WSeTe, nanosheet, parallel-stacked bilayer, Te on top of W by HSE06 => calculated lowest direct bandgap 1.271 eV
hexagonal MoWS2Se2 (P-6m2), superlattice with a 1 + 1 repeat by LDA => hole effective mass (harmonic mean over directions) 0.748 mₑ
BiSbS3, nanosheet, bilayer, parallel stacking, S over S by PET-MAD-S 1.6+D3(BJ) (machine-learned potential) => binding energy per unit area between the two layers 0.169 J/m^2
orthorhombic GaAlAsP (Pmm2), superlattice with a 3 + 3 repeat by PBEsol => crystal density 3.909 g/cm3, average distance from each atom to its closest neighbor 2.403 Å, lattice parameter a 3.935 Å, b-axis length 3.936 Å, cell length c 16.67 Å, average bond length from P to its 4 closest atoms 2.379 Å
Ge2SbBiSe5, nanosheet, bilayer, parallel stacking, Se over Se by HSE06 => calculated energy gap 0.91 eV
orthorhombic Sc2ZrAs2S2 (Pmmm) by PBE => cell volume per atom 21.5 Å^3/atom
α-Zr by PET-MAD-S 1.6 (machine-learned potential) => cell volume per atom 23.6 Å^3/atom [measured: volume 23.28 Å³/atom (diffraction)]
rhombohedral YbRbSSe (R3m) by r2SCAN => density of states within about 0.4 eV of the Fermi energy 1.346 states/eV per atom
monoclinic Zn4TeSeS2 (Pm), superlattice with a 2 + 2 repeat by Stillinger-Weber (force field) => compression modulus 88 GPa
trigonal In2AlBN4 (P3m1), superlattice with a 1 + 1 repeat by PW91 => cell volume per atom 12.3 Å^3/atom
monoclinic Ta2MoWCN (P2/m), superlattice with a 2 + 2 repeat by PET-MAD-S 1.6 (machine-learned potential) => compression modulus 272 GPa
GaSe, sheet, two layers, turned 180°, Se over Ga by PBE+D3(BJ) => calculated energy gap 1.53 eV